Computed values

compound	space group	system	theory	remark	result	experimental value
ClF2K3	Immm, orthorhombic	-	SevenNet-l3i5 (machine-learned potential)	-	volume 25 Å³/atom	-
AgAuTi4	Cmmm, orthorhombic	-	HSE06	-	density of states within about 0.2 eV of the Fermi level 0.325 states/eV per atom; shear modulus (Hill average) 67.09 GPa; Young's modulus (Hill average) 173.2 GPa; Poisson's ratio (Hill average) 0.290; longitudinal speed of sound in a polycrystal 5.295 km/s; transverse speed of sound in a polycrystal 2.878 km/s	-
Au2Cs3P2Rb	Pm, monoclinic	-	PBEsol	-	lowest optical phonon at the zone centre (negative if imaginary) 32.66 cm⁻¹	-
Bi2O8SbV	I-4, tetragonal	-	PBEsol	-	formation energy -1.7 eV/atom	-
Mg2SSe	P-4m2	+2.4% uniaxial strain along [001]	PBEsol	-	volume 24 Å³/atom	-
Al5As4Sb	R3m, rhombohedral	-	r2SCAN	-	formation energy -0.5 eV/atom	-
HgMg4S5	R3m, rhombohedral	-	PBEsol	-	volume 23 Å³/atom	-
Se6TeZn7	Imm2, orthorhombic	-	HSE06	-	volume 24 Å³/atom	-
P2ScTa	P4/mmm, tetragonal	-	r2SCAN	-	formation energy -1.1 eV/atom	-
PdTi2W	Immm, orthorhombic	-	r2SCAN	-	volume 15 Å³/atom	-
GaMgPd2	P4/mmm, tetragonal	-	HSE06	-	elastic constant C13 120.3 GPa; elastic constant C33 134.4 GPa; elastic constant C44 61.31 GPa; Poisson's ratio (Hill average) 0.384; longitudinal speed of sound in a polycrystal 4.466 km/s; transverse speed of sound in a polycrystal 1.938 km/s	-
MoSc2Zn	P4/mmm, tetragonal	-	PBEsol	without LO-TO splitting	highest zone-center phonon 249 cm-1	-
Pb7Se5Te2	R-3m, rhombohedral	-	optB88-vdW	doubtful	electron effective mass 0.16 m_e	-
thortveitite-type In2O7Si2	-	-	HSE06	-	calculated band gap 4.7 eV	-
Cs5FH4	R-3m, rhombohedral	-	r2SCAN+D3(BJ)	doubtful	electron effective mass 0.60 m_e	-
lithium niobate-type MgO3Ti	-	uniaxial [11-20] strain of -1%	PBEsol	without LO-TO splitting	highest zone-center phonon 785 cm-1	unstrained MgO3Ti (R-3): highest zone-centre phonon 714 cm⁻¹ (powder, 293 K, Raman spectroscopy)
Pt2CdZn	P4/mmm	-	PBEsol	-	volume 15 Å³/atom	volume 15.22 Å³/atom (diffraction)
CaSr2Te3	P-3m1, trigonal	-	MACE-MPA-0 (machine-learned potential)	-	volume 36 Å³/atom	-
CuHfIr	Cmcm, orthorhombic	ε_biax = +1.6% in the (010) plane, all other strains zero	HSE06	without LO-TO splitting	highest zone-center phonon 212 cm-1	-
GeNiPd	P4/nmm, tetragonal	-	HSE12s+SOC	-	calculated band gap 0.0 eV	-
BGaInP3	P3m1, trigonal	uniaxial [0001] strain of -2%	LDA	-	calculated smallest direct gap 0.220 eV	-
CoFe	Amm2, orthorhombic	-	PBEsol	doubtful	density of states within about 0.2 eV of the Fermi level 1.459 states/eV per atom; spin polarisation near the Fermi level -0.59 %	-
AlCsSi	P-6m2, hexagonal	-	AM05	-	formation energy 0.0 eV/atom	-
Sc2AuAl3	Pmm2	-	r2SCAN	-	density of states within about 0.2 eV of the Fermi level 0.528 states/eV per atom; Drude plasma energy (mean over directions) 4.145 eV; resistivity times mean free path, ρλ (mean over directions) 14.43 10⁻¹⁶ Ω m²	-
Au3NbSe2STe	Cm	-	LDA	-	formation energy -0.2 eV/atom	-
Ag2Al2SSe2Te	P1, triclinic	6 GPa	PBEsol	-	calculated smallest direct gap 1.385 eV	-
AgCuGeS3SeSr	P1, triclinic	8 GPa	PBEsol	-	calculated smallest direct gap 0.689 eV	-
Ba3Cu2O5S2Sc2	I4/mmm, tetragonal	under uniaxial strain of -2.25% in the [001] direction, other dimensions fixed	r2SCAN	-	energy relative to the unstrained cell 2.866 meV/atom; uniaxial stress, positive in tension -2.490 GPa	-
V3GaO8	Cm	-3.6% uniaxial strain along [010]	optB88-vdW	-	magnetic moment 0.2 μB/atom	-
S4SnV	R3m, rhombohedral	-	LDA	doubtful: it relaxed to a cell whose proportions differ from the given one's by over 8%	magnetic moment 0.0 μB/atom	-
In2Sb	P6_3/mmc, hexagonal	-	rSCAN	-	volume 27 Å³/atom	-
C3GeSi3Sn	Amm2, orthorhombic	-	HISS	-	volume 14 Å³/atom	-